Computed values

Pb$_4$GeS$_3$Se$_2$ (space group I4mm) by DFT (r2SCAN) → hole mass (harmonic mean over directions) 0.314 m_e
Sr$_2$GaO$_4$ (space group I4/mmm), with the lattice vectors of Sr$_2$AlO$_4$ by TPSS (remark: doubtful: the average over energy may be far from the value at the Fermi level itself, and can even change the other way) → density of states within about 0.2 eV of the Fermi level 1.351 states/eV per atom
Hg$_2$SnGeP$_4$ (space group I$\bar{4}$) by DFT (PBEsol) (remark: without LO-TO splitting) → top optical phonon 358 cm-1
ScIn$_3$AlN$_5$ (space group R3m), uniaxially strained by +2% along [1$\bar{1}$00] by hybrid DFT (HSE06) (remark: without LO-TO splitting) → top optical phonon 751 cm-1
CoNi3Mn2 (space group P3m1) by HSEsol (remark: doubtful: the cell isn't fully relaxed) → computed band gap 0.00 eV
In2Ga2PSb3 (space group R3m) by MACE-MPA-0 (machine-learned potential) → energy of formation -0.15 eV/atom
Rh$_2$CuAl (space group Fm$\bar{3}$m) by DFT (r2SCAN) → volume 13.0 Å³/atom
Hf4Cr (space group I4/m) by DFT (PBEsol) → density of states within about 0.2 eV of the Fermi level 1.271 states/eV per atom, shear modulus (Hill average) 37.94 GPa, Young's modulus (Hill average) 102.6 GPa, elastic constant C11 157.1 GPa, elastic constant C12 97.08 GPa, elastic constant C13 80.70 GPa
zinc carbodiimide (ZnCN$_2$) (space group I$\bar{4}$2d), at 2 gigapascals by MACE-MPA-0 (machine-learned potential) → volume 13.2 Å³/atom; vs experimental value: ZnCN2 (I-42d) at ambient pressure: volume 13.16 Å³/atom (293 K, diffraction)
InAl$_3$Sb$_4$ (space group R3m) by DFT (r2SCAN) → computed smallest direct gap 1.203 eV
β-lead(IV) oxide, uniaxially strained by +1.5% along [100] by DFT (LDA) (remark: doubtful: the cells may differ in a second way, such as a distortion that only some of them made, so their differences needn't come from the stated change) → energy relative to the unstrained cell -0.582 meV/atom, uniaxial stress, positive in tension 0.709 GPa
Cu3PSe4 (space group P-43m) by TM → volume 20.2 Å³/atom; vs experimental value: Cu3PSe4 (Pmn21): volume 20.39 Å³/atom (diffraction)